{"compound": "hcp Ga", "method": "WC", "volume [Å³ per atom]": 18, "observed": "Ga (Cmcm): volume = 18.68 Å³/atom (257 K, diffraction)"}
{"compound": "Pd5Cu", "space_group": "P-62m", "method": "MACE-MPA-0 (machine-learned potential)", "energy of formation [eV per atom]": 0.0}
{"compound": "VHf2SSe5", "space_group": "Cm", "system": "cell parameters taken from VPt2SSe5", "method": "PBEsol+DMFT", "largest lasting moment of a d shell in the paramagnet [μB]": 1.217, "largest instantaneous moment of a d shell [μB]": 2.055, "mass enhancement of the quasiparticles": 1.954}
{"compound": "rutile PbO2", "method": "r2SCAN+rVV10", "volume [Å³ per atom]": 14, "observed": "volume = 13.88 Å³/atom (diffraction)"}
{"compound": "Ti5WV4", "space_group": "P4/mmm", "system": "at 4 GPa", "method": "r2SCAN+SOC", "volume [Å³ per atom]": 15}
{"compound": "ordered Sn0.8Ge0.2S0.8Se1.2", "space_group": "P3m1", "method": "r2SCAN", "calculated band gap [eV]": 0.2}
{"compound": "BiSb3S2Se2Te2", "space_group": "Pm", "system": "-3.6% uniaxial strain along [100]", "method": "HSE06+D3", "calculated smallest direct gap [eV]": 0.665, "energy relative to the unstrained cell [meV/atom]": 7.594, "uniaxial stress, positive in tension [GPa]": -2.317}
{"compound": "Ba2CoPtN", "space_group": "P4/mmm", "method": "PET-OMat-S (machine-learned potential)", "remark": "not the ground state", "energy of formation [eV per atom]": -0.5}
{"compound": "InGa5Al2As8", "space_group": "C2", "system": "at 4.5 GPa", "method": "HSE06", "calculated smallest direct gap [eV]": 1.755, "hole mass (harmonic mean over directions) [m_e]": 0.187}
{"compound": "FeWS2Se2", "space_group": "C2/m", "system": "cell parameters taken from SnWS2Se2", "method": "r2SCAN", "remark": "doubtful", "spin polarisation near the Fermi level [%]": -22.55}
{"compound": "C12H8O2S", "space_group": "C2/c", "system": "external pressure of 1.5 GPa", "method": "r2SCAN+D3(BJ)", "mean electron mass [electron masses]": 3.01}
{"compound": "MgCuAgI4", "space_group": "Aem2", "method": "GFN1-xTB (tight binding)", "bulk modulus [GPa]": 16}
{"compound": "3R-CuInO2", "system": "[1-100], [11-20] shear strain component = +4.5%", "method": "r2SCAN", "energy relative to the unstrained cell [meV/atom]": 4.709, "shear stress [GPa]": 2.450}
{"compound": "SrCaPd2CuGe3", "space_group": "P1", "method": "PBEsol", "density of states within about 0.4 eV of the Fermi level [states/eV per atom]": 0.557}
{"compound": "PrCoSi", "space_group": "P4/nmm", "method": "r2SCAN", "net moment [μB per atom]": 0.9}
{"compound": "BaCu2P2", "space_group": "P4/nmm", "system": "-1.5% biaxial strain in the (001) plane", "method": "r2SCAN", "strain normal to the (001) plane [%]": 1.538}
{"compound": "NbSiSe", "space_group": "P4/nmm", "method": "r2SCAN+D3(BJ)", "energy of formation [eV per atom]": -0.8}
{"compound": "Pd5PbSb", "space_group": "P4/mmm", "method": "LDA", "density of states within about 0.2 eV of the Fermi level [states/eV per atom]": 0.397}
{"compound": "rock-salt InN", "system": "biaxially strained by -0.8% in the (001) plane", "method": "SevenNet-l3i5 (machine-learned potential)", "remark": "without LO-TO splitting", "top optical phonon [cm⁻¹]": 294, "observed": "InN (F-43m): highest zone-centre phonon = 457 cm⁻¹ (film, Raman scattering)"}
{"compound": "CO2", "space_group": "R-3m", "system": "external pressure of 1.5 GPa", "method": "LDA", "onset of strong absorption (10 per μm) [eV]": 7.759, "reflectance at 589 nm [%]": 5.604, "refractive index at 589 nm": 1.620, "extinction coefficient at 589 nm": 0.000, "refractive index at 193 nm": 1.959, "extinction coefficient at 193 nm": 0.000, "observed": "CO2 (solid, Pa-3) at ambient pressure: refractive index = 1.41 (at 589 nm)"}
{"compound": "Zr4NiPdP2", "space_group": "Pm", "method": "PET-OMat-S (machine-learned potential)", "lowest optical phonon at the zone centre (negative if imaginary) [cm⁻¹]": 104.7}
{"compound": "Ti2Si2O7", "space_group": "C2/m", "system": "+1.5% uniaxial strain along [010]", "method": "PBEsol", "lattice constant a [Å]": 6.311, "lattice constant b [Å]": 8.196, "lattice constant c [Å]": 4.771, "density [g/cm³]": 3.629, "mean distance to the nearest neighbour [Å]": 1.702, "shortest distance from Ti to its first shell of neighbours [Å]": 2.022}
{"compound": "MnRhNiAl", "space_group": "Pmmm", "method": "r2SCAN", "energy of formation [eV per atom]": -0.7}
{"compound": "LiCoN", "space_group": "Pmn21", "system": "+4.5% biaxial strain in the (010) plane", "method": "PBEsol", "volume [Å³ per atom]": 10}
{"compound": "NbMo8", "space_group": "I4/mmm", "system": "biaxially strained by -0.5% in the (001) plane", "method": "r2SCAN", "strain normal to the (001) plane [%]": 0.330}
{"compound": "PuRuB4", "space_group": "Cmmm", "system": "[010] axis strained uniaxially by +3%", "method": "r2SCAN", "remark": "not the ground state", "net moment [μB per atom]": 0.8}
{"compound": "C14 TaCo2", "space_group": "P6_3/mmc", "system": "biaxially strained by -0.5% in the (0001) plane", "method": "r2SCAN", "density of states within about 0.4 eV of the Fermi level [states/eV per atom]": 1.325, "energy relative to the unstrained cell [meV/atom]": 1.035, "mean in-plane stress, positive in tension [GPa]": -2.692}
{"compound": "Sc3AlO", "space_group": "Pm-3m", "method": "r2SCAN", "density of states within about 0.2 eV of the Fermi level [states/eV per atom]": 0.662, "shear modulus (Hill average) [GPa]": 68.80, "Young's modulus (Hill average) [GPa]": 170.6, "elastic constant C11 [GPa]": 193.2, "elastic constant C12 [GPa]": 66.98, "elastic constant C44 [GPa]": 72.87}
{"compound": "Pb3Cd2Te5", "space_group": "R-3m", "method": "PBEsol", "energy of formation [eV per atom]": -0.3}
{"compound": "YCoZn4", "space_group": "F-43m", "method": "PBEsol", "volume [Å³ per atom]": 15}
{"compound": "Co4NiCu5", "space_group": "Cm", "method": "PET-OMat-S (machine-learned potential)", "bulk modulus [GPa]": 167}
{"compound": "ordered CsCd0.5Zn0.5F3", "space_group": "Fm-3m", "method": "optB88-vdW", "Poisson's ratio (Hill average)": 0.289, "longitudinal speed of sound in a polycrystal [km/s]": 4.461, "transverse speed of sound in a polycrystal [km/s]": 2.429, "elastic Debye temperature [K]": 315.0}